With AM05, we obtain for Aurivillius-phase Nb2Bi2SrO9 (Cmc21, orthorhombic) an a of 25.056 Å, a b-axis lattice constant of 5.562 Å and a c of 5.587 Å. As measured, it has a = 25, b = 5.506, c = 5.506 Å (diffraction, on the paper's own axes).
Calculations on NiLaC2 (Amm2, orthorhombic) with rev-vdW-DF2 yield an a of 3.964 Å, a b-axis lattice constant of 4.550 Å and a c of 6.117 Å. In the lab, NiLaC2 (Amm2) shows a = 3.956, b = 4.563, c = 6.204 Å (on the paper's own axes).
With HSE06+D3, we obtain for LiF (Fm-3m) an effective isotropic shear modulus μ of 62.9 GPa, a polycrystalline Young's modulus E of 151 GPa, an effective isotropic Poisson ratio of 0.199, an elastic stiffness c11 of 153 GPa, an elastic stiffness c12 of 48.8 GPa and an elastic stiffness c13 of 48.8 GPa. Experiment gives it a shear modulus of 49 GPa, a Young's modulus of 110 GPa, a Poisson's ratio of 0.225, a C11 of 117.7 GPa (single crystal, 298 K) and a C12 of 47.67 GPa (NaCl type, single crystal, 298 K, adiabatic).
With vdW-DF2, we obtain for V4KO10 (Cmcm, orthorhombic) an a of 3.693 Å, a b-axis lattice constant of 11.722 Å and a c of 19.739 Å. When it is measured, a = 3.678, b = 11.612, c = 18.633 Å (diffraction, on the paper's own axes).
With MS2, we obtain for layered perovskite RuSr2O4 a mean atomic volume of 13.7 Å³ per atom. Experimentally, it has a volume of 13.75 Å³/atom (diffraction).
With HSE06, we obtain for ZnNa2Ge2S6 (Cc, monoclinic) (at the r²SCAN equilibrium geometry) a calculated smallest direct gap of 3.49 eV. In the lab, ZnNa2Ge2S6 (Cc) shows a band gap of 3.25 eV.
With BLYP, we obtain for UB4 (P4/mbm, tetragonal) an E_f of -0.48 eV/atom. Experimentally, UB4 (P4/mbm) has a formation enthalpy of -58.7 kcal/mol (298 K).
Calculations on BiTl2P2S7 (C2/c, monoclinic) with SCAN yield an a of 23.232 Å, a b-axis lattice constant of 6.732 Å, a c of 18.651 Å and a β of 120.27 degrees.
With PBE+U, we obtain for FeLa4Sb2S10 (Pbcm, orthorhombic) a spin magnetic moment of Fe of 3.29 μ_B.
With r2SCANh, we obtain for MnCsBr3 (P63/mmc, hexagonal) a bulk modulus of 15 GPa.
Calculations on MgCaSi2O6 diopside with HSE06 (remark: of the electrons alone, at long wavelengths) yield an optical refractive index of 1.66 and a birefringence δ of 0.0332. When it is measured, the refractive index is 1.67 (diopside, at 589 nm, anisotropic crystal) and the size of the birefringence is 0.03 (diopside, single crystal, at 589 nm, natural mineral, gamma minus alpha).
Calculations on Fe2B2O5 (P-1, triclinic) with r2SCANh yield an a of 3.255 Å, a b-axis lattice constant of 6.109 Å, a c of 9.317 Å, a unit-cell parameter α of 104.16 degrees, a β of 90.53 degrees and a γ of 91.75 degrees. Measurements on it find a = 3.239, b = 6.168, c = 9.387 Å (single crystal, single-crystal X-ray diffraction, on the paper's own axes).